First-principles data

Calculations on BaS2 (Immm) with GLLB-SC yield a calculated band gap of 2.26 eV. As measured, BaS2 (C2/c) has an optical gap of 2.7 eV (give or take 0.1, taken as an indirect gap, at room temperature, from a Tauc plot of transmittance, on a polycrystalline film).
With AM05, we obtain for Ti6Cu2RuZn3 (Cmmm) (remark: doubtful: it includes the strain energy of another functional's geometry) a formation energy of -0.23 eV per atom.
With r2SCAN+D3(BJ), we obtain for AcF2I (P-3m1) (-2.4% uniaxial strain along [1-100], other dimensions held) a calculated band gap of 4.75 eV.
With PET-OMat-S (machine-learned potential), we obtain for NiSn₃Pb (#20) a formation energy of -0.03 eV per atom.
With GGA-PBEsol, we obtain for GdGaO₃ (gadolinium orthogallate) (#12) an electron effective mass of 0.45 electron masses.
With G0W0+BSE, we obtain for Sc₂InGaN₄ (#12) a refractive index at 589 nm with excitons of 2.949.
Calculations on Sr₂AlNbO₆ (strontium aluminum niobate) (#87) with BEEF-vdW (remark: doubtful) yield an electron effective mass of 1.01 electron masses.
Calculations on Sc2In2AlN5 (R-3m) with GGA-PBEsol yield an elastic Debye temperature of 648.6 K.
With PBEsol+D3(BJ), we obtain for Cd₄HgSeTe₄ (#82) (remark: doubtful: it includes the strain energy of another functional's geometry) a formation energy of -0.25 eV per atom.
Calculations on PbGa₂S₂Se₂ (#66) with SevenNet-l3i5 (machine-learned potential) yield a formation energy of -0.62 eV per atom.
With HSE, we obtain for CdHgZn₂Se₄ (#111) a calculated band gap of 1.28 eV.
Calculations on Li₂LaS₃ (#164) with GGA-PBEsol yield a density of states within about 0.2 eV of the Fermi level of 0.749 states/eV per atom, an elastic constant C11 of 74.35 GPa, an elastic constant C12 of 36.48 GPa, an elastic constant C13 of 29.66 GPa, an elastic constant C33 of 46.89 GPa and an elastic constant C44 of -13.15 GPa.
With GW (G₀W₀@r2SCAN), we obtain for Ga₄Al₃PAs₆ (#160) a calculated band gap of 2.05 eV.
Calculations on Cd₂InGa₃O₈ (#166) with PET-OMAD-S (machine-learned potential) yield a volume of 12.0 Å³ per atom.
With HSE, we obtain for PbRuTeO₆ (#149) (P = 10 GPa) a largest spin moment on one atom of 1.274 μB.
Calculations on CsVP2 (Fd-3m) with HSE yield a bulk modulus of 50 GPa.
With GGA-PBEsol, we obtain for BeO (beryllium oxide) (#216) (-1.5% (001) biaxial strain) a long-wavelength refractive index (mean over directions) of 1.769 and a birefringence (extraordinary less ordinary index) of 0.006. As measured, unstrained BeO (P63mc) has a refractive index of 1.679 (extrapolated to infinite wavelength) and a size of the birefringence of 0.014 (single crystal).
With PET-OMAD-S (machine-learned potential), we obtain for BaPdZn₂ (#166) (+3.6% (0001) biaxial strain) a volume of 24.5 Å³ per atom.
With GGA-PBEsol, we obtain for TiRh2Zn (Fm-3m) a density of states within about 0.2 eV of the Fermi level of 0.155 states/eV per atom, a mean Fermi velocity of 4.574 10⁵ m/s, a Drude plasma energy (mean over directions) of 2.442 eV and a resistivity times mean free path, ρλ (mean over directions) of 43.79 10⁻¹⁶ Ω m².
With r2SCAN+D3(BJ), we obtain for CsNbO₃ (cesium niobate) (#160) a formation energy of -2.59 eV per atom.
With r2SCAN+D3(BJ), we obtain for antifluorite lithium telluride (#225) (-0.5% (001) biaxial strain) (remark: without LO-TO splitting) a highest zone-center phonon of 319 cm⁻¹.
Calculations on Ta₂AlC (#160) with HSE yield a formation energy of -0.65 eV per atom.
Calculations on BaLuO₆Cl (#149) with GGA-PBEsol yield a bulk modulus of 89 GPa.
Calculations on Ti₅MoCo₄ (#123) with r²SCAN (remark: without LO-TO splitting) yield a highest zone-center phonon of 338 cm⁻¹.
With MS1, we obtain for Mg₂HfZrN₄ (#10) (+3.6% (010) biaxial strain) a calculated band gap of 1.28 eV.
With SevenNet-0 (machine-learned potential), we obtain for Ag₂MgGeSe₂Te₂ (#5) (remark: without LO-TO splitting) a highest zone-center phonon of 245 cm⁻¹.
Calculations on Ba₂Ni₂SnSbGe₄ (#38) (lattice parameters set to Ba₂Pt₂SnSbGe₄ values) with HSE yield a calculated band gap of 0.00 eV.
With r²SCAN, we obtain for Sr₂ScSbO₆ (#87) (+1.6% (110) biaxial strain) a static dielectric constant of 22.6. Measurements on unstrained Sr2ScSbO6 (tetragonal) find a static permittivity of 12.5 (at 1 MHz).
Calculations on Ir₂CdAl (#123) (lattice parameters set to Ir₂ZnAl values) with HSE03 (remark: doubtful) yield a mean Fermi velocity of 10.38 10⁵ m/s.
Calculations on 33R-silicon carbide (-0.5% (112̄0) biaxial strain) with Tersoff (force field) yield a volume of 9.7 Å³ per atom. In the lab, unstrained SiC (P3m1) shows a volume of 10.35 Å³/atom (diffraction).
Calculations on ordered Hf₀.₂₅Zr₀.₇₅N (#47) with LDA yield a formation energy of -2.19 eV per atom.
Calculations on Al₅Sb₃O₃ (#25) with LDA yield a density of states within about 0.4 eV of the Fermi level of 0.139 states/eV per atom.